DFT results

Sr2LaNbO6 [C2/m] / HSE06 / calculated minimum direct energy gap 4.903 eV
Cd1 Sb2 [I4$_1$22], under biaxial strain of +1.5% in the (110) plane, other dimensions fixed / r2SCAN (remark: doubtful: the gap is so narrow that the bands may be crossed or inverted) / calculated minimum direct energy gap 0.477 eV
ordered AlP$_{0.5}$Sb$_{0.5}$ [Pmc2$_1$] / PBEsol / calculated minimum direct energy gap 0.776 eV
La1 O3 Y1 [P$\bar{6}$m2] / HSE06 / calculated minimum direct energy gap 3.519 eV
MgZn3S2Se2 [R3m], -0.5% uniaxial strain along [0001] / r2SCAN / calculated minimum direct energy gap 2.091 eV
CO2 [C2221] / N12-SX / calculated minimum direct energy gap 9.488 eV
N2 Sr1 Zn2 [P$\bar{3}$m1] / LDA / calculated minimum direct energy gap 0.788 eV [experiment: band gap 1.6 eV (powder)]
Cl4 Na2 O2 Ru1 [I4/mmm] / HSE06 / calculated minimum direct energy gap 3.253 eV
Cd1 F1 O2 Sb1 [P2$_1$/m] / LDA / calculated minimum direct energy gap 2.086 eV
wurtzite BeS [P6$_3$mc], (0001) in-plane biaxial strain of +1% / HSE06 / calculated minimum direct energy gap 6.120 eV
Hg1 K2 Te1 [Fm$\bar{3}$m] / DD-PBE0 / calculated minimum direct energy gap 2.486 eV
Al1 B1 Ga2 N3 P1 [Pm] / r2SCAN / calculated minimum direct energy gap 1.275 eV